HSE12s run on BaSnO3 (R-3) finished: computed lowest direct bandgap = 5.047 eV; vs measured: BaSnO3 (Pm-3m): smallest direct gap 3.5 eV (single crystal, onset of direct absorption, approximate, ellipsometry)
rMS-RPBEl run on XeC2O4F2 (C2/m, no. 12) finished: computed lowest direct bandgap = 3.649 eV
HSE03 run on AgAlPbSe4 (I-4, no. 82) finished: computed lowest direct bandgap = 1.159 eV
HSE run on Hf3ZrO8 (P-4m2) finished: computed lowest direct bandgap = 6.081 eV
vdW-DF-cx run on SrPb2SnTe4 (P4/mmm, no. 123), [110], [001] shear strain component = +1.5% finished: computed lowest direct bandgap = 0.906 eV
r²SCANh run on Zr2N2Te (Immm) finished: computed lowest direct bandgap = 1.393 eV, median ħω of optical transitions = 4.964 eV
evGW0@r²SCAN run on fluorite-type SrCl2 (Fm-3m) finished: computed lowest direct bandgap = 8.607 eV; vs measured: band gap 7.5 eV
HLE17 run on mercuric chloride (Pnma, no. 62), +4.5% biaxial strain in (100), no Poisson relaxation finished: computed lowest direct bandgap = 3.710 eV; vs measured: unstrained HgCl2 (Pnma): optical gap 4.45 eV (300 K, optical absorption edge)
LMBJ run on AgHgSI (Pmma, no. 51), (001) biaxial strain, ε = +1.6% finished: computed lowest direct bandgap = 2.291 eV
LDA run on AsOFCl2 (P21/c, no. 14), pressurized to 4 GPa finished: computed lowest direct bandgap = 3.075 eV
GGA-PBEsol run on Pb2SSe (I41/amd, no. 141) finished: computed lowest direct bandgap = 0.170 eV; vs measured: PbS0.5Se0.5 (alloy, Fm-3m): band gap 0.33 eV (300 K)
HSE run on PdSnS (Pca21) finished: computed lowest direct bandgap = 0.631 eV
B3PW91 run on CaInAlSe4 (I-4) finished: computed lowest direct bandgap = 3.692 eV
HSE run on KAlSe2 (I-42d), at 4 GPa finished: computed lowest direct bandgap = 3.816 eV
MN12-SX run on 6H-zinc sulfide, [11-20] axis strained uniaxially by -3% (remark: doubtful: the result may owe much to the strain of another method's geometry) finished: computed lowest direct bandgap = 3.023 eV; vs measured: unstrained ZnS (6H, P63mc): band gap 3.84 eV
PBE0 run on magnesium orthogermanate (Fd-3m, no. 227), using the Mg2SiO4 cell parameters finished: computed lowest direct bandgap = 6.452 eV; vs measured: Mg2GeO4 (spinel, Fd-3m): optical gap 5.1 eV (film, spectroscopic ellipsometry)
mBJ run on MgCdZn4Se6 (Cm, no. 8), using the MgCdZn4S6 cell parameters finished: computed lowest direct bandgap = 3.237 eV
r²SCANh run on PbGe2SSe2 (Imm2, no. 44), pressurized to 2 GPa finished: computed lowest direct bandgap = 0.604 eV, median ħω of optical transitions = 3.009 eV
HSE06@PBE run on Au5FCl4 (I4/mmm, no. 139) finished: computed lowest direct bandgap = 2.306 eV
HSE12 run on trirutile MgBi2O6 finished: computed lowest direct bandgap = 1.421 eV; vs measured: optical gap 1.61 eV (diffuse reflectance)
HSE06+D3(BJ) run on Cu2ZrTe3 (P21/m, no. 11) finished: computed lowest direct bandgap = 0.419 eV
HSE run on In2GaAlN4 (Imm2) finished: computed lowest direct bandgap = 1.713 eV
HSE run on NaAg3TiTe4 (P-43m, no. 215) finished: computed lowest direct bandgap = 2.027 eV
WC run on Ba2SeH2 (I4/mmm, no. 139) finished: computed lowest direct bandgap = 1.966 eV
evGW@r²SCAN run on MgCd2Zn3S6 (P3m1) finished: computed lowest direct bandgap = 3.061 eV
DD-r²SCANH run on Ba2TlNbO6 (I4/m, no. 87) finished: computed lowest direct bandgap = 4.316 eV
HSE run on BeMg3S2Se2 (R3m, no. 160), (10-10) biaxial strain, ε = -0.75% finished: computed lowest direct bandgap = 3.555 eV, hole eff. mass (directional harmonic avg.) = 0.633 mₑ, energy difference ΔE with respect to the unstrained lattice = 0.702 meV per atom, mean biaxial stress (tension positive) = -0.647 GPa
rev-vdW-DF2 run on Hf2Pt2S3Se5 (P3m1, no. 156) (remark: doubtful: the gap is so narrow that the bands may be crossed or inverted) finished: computed lowest direct bandgap = 0.865 eV
HSE run on CdMg3S2Te2 (R3m, no. 160) finished: computed lowest direct bandgap = 1.579 eV
PBE0 run on stibnite antimony trisulfide finished: computed lowest direct bandgap = 2.700 eV; vs measured: smallest direct gap 1.72 eV (single crystal, optical absorption)
HISS run on Li3PSe4 (Pmn21), -1.6% biaxial strain in the (010) plane finished: computed lowest direct bandgap = 3.362 eV
HSE run on Ga4AlAsP4 (Imm2, no. 44), [100], [010] shear strain component = +6.75% finished: computed lowest direct bandgap = 2.043 eV, energy difference ΔE with respect to the unstrained lattice = 11.40 meV per atom, shearing stress (τ) = 2.595 GPa